trigonal LiNbO3, Ge incorporated on the Li sublattice, sublattice concentration 1/8 | vdW-DF-cx | calculated widest gap near the Fermi level 1.603 eV | calculated gap between filled and empty levels 0.000 eV [measured: undoped LiNbO3 (R3c): optical gap 3.83 eV (optical absorption)]
Zn6S3SeTe2 in Cm, neutral vacant Zn site (site 6 of 6), 24 atoms per supercell | HSE | calculated widest gap near the Fermi level 1.936 eV | calculated gap between filled and empty levels 0.000 eV
In2GaP3 in Pmn21 | HSE | calculated widest gap near the Fermi level 1.651 eV | calculated gap between filled and empty levels 1.651 eV
Sr2InTaO6 in C2/m | evGW0@r²SCAN | calculated widest gap near the Fermi level 6.232 eV | calculated gap between filled and empty levels 6.232 eV [measured: Sr2InTaO6 (P21/c): band gap 3.84 eV (powder, diffuse reflectance)]
In2Ga3Al2N7 in Cm | HSE | calculated widest gap near the Fermi level 2.366 eV | calculated gap between filled and empty levels 2.366 eV
Cd2Zn5Te7 in P1 | HSE | calculated widest gap near the Fermi level 1.926 eV | calculated gap between filled and empty levels 1.926 eV
As2OS2 in P1 | HSE06+D3(BJ) | calculated widest gap near the Fermi level 1.821 eV | calculated gap between filled and empty levels 1.821 eV
ordered Ba0.5Sr0.5Al2O4 in P-31m, neutral Sr interstitial, 42 atoms per supercell | HSE | calculated widest gap near the Fermi level 5.475 eV | calculated gap between filled and empty levels 0.691 eV
CaV2O5 in P21/m, P incorporated on the O sublattice (next to 3 V), sublattice concentration 1/20 | GGA-PBEsol (remark: doubtful: it relaxed to a cell whose proportions differ from the given one's by over 8%) | calculated widest gap near the Fermi level 0.522 eV | calculated gap between filled and empty levels 0.212 eV
AlN in Fm-3m, Te substituting for Al, 1 in 27 | HSE | calculated widest gap near the Fermi level 3.776 eV | calculated gap between filled and empty levels 0.000 eV [measured: undoped AlN (wurtzite, P63mc): band gap 6.23 eV]
GaAl3N4 in P21, In substituting for Ga, 1 in 4 | HSE | calculated widest gap near the Fermi level 4.659 eV | calculated gap between filled and empty levels 4.659 eV [measured: Al0.75Ga0.25N (alloy, wurtzite, P63mc): band gap 5.25 eV (film, 300 K, deep-UV photoluminescence)]
LiInP2O7 in P21, neutral Li interstitial, 44 atoms per supercell | GW (G0W0@r²SCAN) | calculated widest gap near the Fermi level 3.465 eV | calculated gap between filled and empty levels 2.642 eV